Computed values

With r2SCAN, we obtain for In2Ag2Te3S (No. 5) a volume of 31 Å³ per atom.
Calculations on Y3Pt2In3 (P-62m) with r2SCAN yield a volume of 23 Å³ per atom.
Calculations on MnCrB3 (No. 63) with r2SCAN yield a volume of 8 Å³ per atom.
With r2SCAN, we obtain for InCl3 (No. 12) a volume of 28 Å³ per atom.
Calculations on Ruddlesden-Popper Fe2Sr3O6 (No. 139) with r2SCAN yield a volume of 14 Å³ per atom.
With r2SCAN, we obtain for Bi7GeRu16O48 (P-31m) a volume of 12 Å³ per atom.
Calculations on AgHf2N (No. 63) with HSE06 yield a volume of 16 Å³ per atom.
With r2SCAN+U+rVV10, we obtain for 2H-GaAgO2 a volume of 12 Å³ per atom. In experiments on GaAgO2 (Pna21), the volume is 13.59 Å³/atom (293 K, diffraction).